Simulation summary

Calculations on MgSnAsP (Cc) with HSE yield a calculated lowest direct bandgap of 1.64 eV and a calculated band gap with SOC of 1.59 eV. Calculations on the v_I⁰ defect in tetragonal CsAuI₃ perovskite (I4/mmm) with r2SCAN+rVV10 yield a change in total cell magnetization due to one vacancy of 1 Bohr magnetons. With r²SCAN, we obtain for TiNb₇(100) (I4/mmm) a surface energy σ of 2.2 J/m2. Calculations on ZnGaON (Pca2₁) with derived from HSE06, and from the study of doping limits (r2SCAN, against HSE06's band edges) yield a width of the Fermi-level window between the doping limits of 1.22 eV. With r2SCAN+rVV10, we obtain for ordered PtSe₀.₂₅S₀.₇₅ (P-4m2) an atomic volume of 19 A^3/atom. Calculations on L11 PtCu with r²SCAN yield a formation energy of -0.2 eV per atom. Calculations on gold dissolved at low concentration in Hf₅MoN₆ (C2/m) with r²SCAN yield a dissolution energy of gold of 2.52 eV, a solution energy of Au at the solubility limit of 2.52 eV and a lattice volume change per dissolved gold atom of 5.1 Å³. With r²SCAN, we obtain for Y₄AgS₂(011) (Cmcm) a work function φ of 2.7 eV. Calculations on La3SnN2 (P63/mmc) with r²SCAN yield a ρ_calc of 6.74 g/cc, an energy above the convex hull of competing phases of 67 meV/atom, a crystal binding energy relative to isolated atoms of 5.36 eV per atom and a total density of states (TDOS) at E_F of 0.25 per eV per atom. With the study of a defect in HSE06 (with r2SCAN+rVV10's lattice and size correction), we obtain for the Mg_Bi defect in Bi₂Se₂S (Pnma) a HSE06 donor ionization energy of 0.93 eV, an acceptor transition level of the defect above the valence band maximum (HSE06) of 0.66 eV and a depth of the deepest CTL from the closest band edge (HSE06 hybrid functional) of 0.66 eV. With r²SCAN, we obtain for the (211) surface of Sc2Au2Sn (P4/mbm) a work function φ of 4.0 eV. With r²SCAN, we obtain for Cu₂BeSiTe₄(100) (I-4) a surface energy σ of 0.6 J/m2. With r²SCAN, we obtain for a neutral N vacancy in Sc2N (P-3m1) (N-rich) a formation energy of 4.8 eV. With r²SCAN, we obtain for Ti₂CuSi₄ (Cmcm) an atomic volume of 14 A^3/atom. Calculations on Zr4Ru7Ge6 (Im-3m) with HSE yield a calculated energy gap of 0.3 eV. Calculations on Sn₄(C₂O₄)(PO₄)₂ (P2₁/c) with r²SCAN yield a ρ_calc of 4.04 g/cc, an energy above the convex hull of competing phases of 112 meV/atom and a crystal binding energy relative to isolated atoms of 5.19 eV per atom. Calculations on TiTa₈ (I4/mmm) with r²SCAN yield a formation energy of 0.0 eV per atom. Calculations on the (22-3) surface of BeGeAsP (Cc) with r2SCAN+rVV10 yield a surface energy σ of 1.2 J/m2. Calculations on V₅GeSi₂(151) (Fmmm) with r²SCAN yield a work function φ of 4.2 eV. With r2SCAN+U, we obtain for Zn₄Cr₃W(P₂O₇)₄ (P1) a ρ_calc of 4.32 g/cc and an energy above the convex hull of competing phases of 72 meV/atom. With r2SCAN+rVV10, we obtain for Cs₂SnAs₂ (Ibam) an atomic volume of 39 A^3/atom. As measured, Cs2SnAs2 (Ibam) has a volume of 39.40 Å³/atom (diffraction). Calculations on TlAsO₂(100) (Cc) with r²SCAN yield a surface energy σ of 0.1 J/m2. With r²SCAN, we obtain for Li8Mn4O11 (P1) a ρ_calc of 3.76 g/cc, an energy above the convex hull of competing phases of 4 meV/atom and a crystal binding energy relative to isolated atoms of 4.66 eV per atom. With r²SCAN, we obtain for KVMoO6 (Pnma) a total magnetic moment per atom of 0.0 μ_B/atom. With BEEF-vdW, we obtain for Pt₃Ag₂ (R-3m) a total magnetic moment per atom of 0.0 μ_B/atom. Calculations on ordered MgSe₀.₈S₀.₂(010) (Immm) with r²SCAN yield a surface energy σ of 0.4 J/m2. Calculations on BiRuO5 (P1) with r²SCAN yield a shear modulus G of 11 GPa and a Young's modulus E of 29 GPa. Calculations on TiV4W (C2/m) with r²SCAN yield an atomic volume of 15 A^3/atom. Calculations on ScZr₂Co(301) (Pnma) (spin-unpolarized) with r²SCAN yield a work function φ of 3.5 eV. With r²SCAN, we obtain for HoThCo₄ (F-43m) a formation energy of -0.1 eV per atom. Calculations on the (10-10) surface plane of kotulskite (palladium monotelluride) with r²SCAN yield a meta-GGA (r2SCAN) adsorption energy for *O of 2.04 eV, an adsorption energy of CO calculated with the r²SCAN functional of -0.73 eV and an atomic oxygen adsorption energy minus CO adsorption energy from the r²SCAN meta-GGA of 2.772 eV. Calculations on the Bᵢ defect in BiInO₄ (Cmmm) with r²SCAN yield a binding energy (BE) of one additional B atom of 4.72 eV, an effective volume of one added boron atom of 17.3 Å³ and a change in total magnetization of the cell upon insertion of one B atom of 0.00 Bohr magnetons.